Simulation summary

formula & symmetry & method & average volume per atom [Å^3/atom] & observed \\
\hline
Ag$_{6}$ZnSn$_{2}$ & Immm, #71 & r2SCAN & 19.4 & - \\
Ag$_{2}$SiSe$_{3}$ & Cmc2$_{1}$, #36 & HSE06 & 25.1 & - \\
TiNi2Sn & Fm-3m & r2SCAN+rVV10 & 13.8 & volume 14.11 Å³/atom (diffraction) \\
LaLuO$_{3}$ & P6$_{3}$/mmc, #194 & r2SCAN & 16.2 & - \\
VNi$_{7}$ & Amm2, #38 & r2SCAN+rVV10 & 10.5 & - \\
SrCa$_{2}$Mg$_{3}$O$_{6}$ & C2/m, #12 & rigid-ion Morse (force field) & 12.2 & - \\
Cd6SO5 & R3 & MACE-MPA-0 (machine-learned potential) & 18.2 & - \\
Ru4NiGe5 & C2/m & r2SCAN & 13.5 & - \\
LiNbO3-type MgTiO$_{3}$ & - & r2SCAN & 10.2 & MgTiO3 (R-3): volume 10.25 Å³/atom (diffraction) \\
HfTiTe4 & P2/m & rev-vdW-DF2 & 28.1 & - \\
Sr2ZnSb2 & Cmc21 & r2SCAN+D3(BJ)-ATM & 31.8 & - \\
YSeS & P1 & HSE06 & 24.7 & - \\